Calculated properties

PtSnS4 [No. 156], point defect In_Sn (site 1 of 2), site fraction 1/6
functional: PBE+D3(BJ)
cell parameter a: 3.616 Å
lattice constant c: 21.29 Å
mean distance between the dopant and its 6 nearest neighbours: 2.605 Å
relative variation of the volume per atom: -1.791 %

GeScSbSe2Te2 [No. 22]
functional: PBE
cell parameter a: 8.198 Å
cell parameter along the b axis: 8.191 Å
lattice constant c: 11.90 Å
theoretical density: 5.424 g cm⁻³
mean nearest-neighbour (NN) spacing: 2.839 Å
Sc–neighbour distance averaged over the 6 closest atoms: 2.850 Å

Mg2SnCdSe4 [P4/mmm], Cl substituting for Se (next to 4 Cd and 2 Mg), 6.25% Cl
functional: PBEsol
cell parameter a: 4.019 Å
lattice constant c: 11.24 Å
mean distance between the dopant and its 6 nearest neighbours: 2.889 Å
relative variation of the volume per atom: 0.390 %

Al3Ga3PN5 [P1], S substituting for N (site 4 of 5), 6.67% S
functional: PBEsol
cell parameter a: 5.673 Å
cell parameter along the b axis: 5.668 Å
lattice constant c: 5.715 Å
mean distance between the dopant and its 4 nearest neighbours: 2.324 Å
relative variation of the volume per atom: 3.344 %

willemite-II Si3N4 [No. 220], point defect Hf_Si, site fraction 1/12
functional: PBEsol
cell parameter a: 6.542 Å
mean distance between the dopant and its 4 nearest neighbours: 2.013 Å
relative variation of the volume per atom: 4.018 %

Ta7ZrC8 [No. 139]
functional: PBEsol
cell parameter a: 4.472 Å
lattice constant c: 17.84 Å

Co2MoB4 [No. 71]
functional: PBEsol
cell parameter a: 3.004 Å
cell parameter along the b axis: 3.028 Å
lattice constant c: 12.34 Å
theoretical density: 7.605 g cm⁻³
mean nearest-neighbour (NN) spacing: 1.922 Å
minimum nearest-neighbour distance: 1.782 Å
observed: a = 3.018, b = 3.079, c = 12.57 Å (diffraction, on the paper's own axes)

MgI2, point defect Zn_Mg in a sheet, site fraction 1/12
functional: r²SCAN
cell parameter a: 4.176 Å
height difference Δz between the highest and lowest atoms: 3.338 Å
mean distance between the dopant and its 6 nearest neighbours: 2.874 Å
areal strain based on area per atom: -0.467 %

LuAuSn [F-43m]
functional: PBEsol
cell parameter a: 6.558 Å
theoretical density: 11.56 g cm⁻³
mean nearest-neighbour (NN) spacing: 2.840 Å
minimum nearest-neighbour distance: 2.840 Å
observed: a = 6.565 Å (diffraction)

Bi2Sb2Se3Te3 [No. 8], point defect Pb_Bi (next to 6 Se), site fraction 1/6
functional: PBE+D3(BJ)
cell parameter a: 7.246 Å
cell parameter along the b axis: 4.212 Å
lattice constant c: 19.58 Å
mean distance between the dopant and its 6 nearest neighbours: 3.037 Å
relative variation of the volume per atom: -0.508 %

WMo [Cmme]
functional: PBEsol
cell parameter a: 3.139 Å
cell parameter along the b axis: 4.444 Å
lattice constant c: 8.895 Å
theoretical density: 14.98 g cm⁻³
mean nearest-neighbour (NN) spacing: 2.715 Å
minimum nearest-neighbour distance: 2.710 Å

Sn4Se3S5 [Cm]
functional: PBE+D3(BJ)
cell parameter a: 12.90 Å
cell parameter along the b axis: 7.456 Å
lattice constant c: 5.890 Å
theoretical density: 5.113 g cm⁻³
mean nearest-neighbour (NN) spacing: 2.620 Å
angle β between the conventional lattice vectors a and c: 90.35 degrees

Hg4Ca3Sr3 [No. 38]
functional: PBEsol
cell parameter a: 4.383 Å
cell parameter along the b axis: 12.14 Å
lattice constant c: 12.12 Å

Li3Sb [No. 71]
functional: r²SCAN
cell parameter a: 4.630 Å
cell parameter along the b axis: 4.632 Å
lattice constant c: 6.535 Å
theoretical density: 3.378 g cm⁻³
mean nearest-neighbour (NN) spacing: 2.833 Å
Sb–neighbour distance averaged over the 8 closest atoms: 2.834 Å
observed: Li3Sb (phase not stated): density = 3.2 g/cm³ (290 K)

Ga4Sb3Bi [No. 115], point defect S_Sb (site 2 of 2), site fraction 1/12
functional: PBE
cell parameter a: 4.439 Å
lattice constant c: 12.41 Å
mean distance between the dopant and its 4 nearest neighbours: 2.571 Å
relative variation of the volume per atom: -0.955 %

Al2KRbF8 [No. 65]
functional: PBEsol
cell parameter a: 7.199 Å
cell parameter along the b axis: 7.200 Å
lattice constant c: 6.240 Å

Cu9Ni [No. 187], point defect Ag_Cu (site 1 of 5), x_Ag = 11.1%
functional: r²SCAN
cell parameter a: 2.575 Å
lattice constant c: 21.00 Å
mean distance between the dopant and its 12 nearest neighbours: 2.672 Å
relative variation of the volume per atom: 6.107 %

In2Ga2AlN5 [Imm2]
functional: PBEsol
cell parameter a: 3.282 Å
cell parameter along the b axis: 16.45 Å
lattice constant c: 4.686 Å

PtFe2Co3 [No. 25]
functional: PBEsol
cell parameter a: 2.587 Å
cell parameter along the b axis: 3.483 Å
lattice constant c: 7.728 Å
theoretical density: 11.53 g cm⁻³
mean nearest-neighbour (NN) spacing: 2.453 Å
Pt–neighbour distance averaged over the 12 closest atoms: 2.608 Å

RuNiGe2 [Pmn21]
functional: r²SCAN
cell parameter a: 3.166 Å
cell parameter along the b axis: 5.591 Å
lattice constant c: 6.372 Å
theoretical density: 8.981 g cm⁻³
mean nearest-neighbour (NN) spacing: 2.405 Å
minimum nearest-neighbour distance: 2.393 Å

AlGaN2 [No. 156], point defect Si_N (site 1 of 6), x_Si = 5.56%
functional: PBE
cell parameter a: 3.206 Å
lattice constant c: 15.76 Å
mean distance between the dopant and its 4 nearest neighbours: 2.273 Å
relative variation of the volume per atom: 4.460 %

Si5GeN8 [No. 6], point defect In_Si (site 1 of 5), site fraction 1/10
functional: PBE
cell parameter a: 7.929 Å
cell parameter along the b axis: 3.006 Å
lattice constant c: 7.861 Å
mean distance between the dopant and its 4 nearest neighbours: 2.036 Å
relative variation of the volume per atom: 4.893 %

Zr2NbCN2 [Imm2]
functional: r²SCAN
cell parameter a: 3.229 Å
cell parameter along the b axis: 4.561 Å
lattice constant c: 9.699 Å

MoS2, point defect Br_S in a sheet, site fraction 1/24
functional: PBEsol
cell parameter a: 3.147 Å
height difference Δz between the highest and lowest atoms: 3.457 Å
mean distance between the dopant and its 3 nearest neighbours: 2.640 Å
areal strain based on area per atom: 0.469 %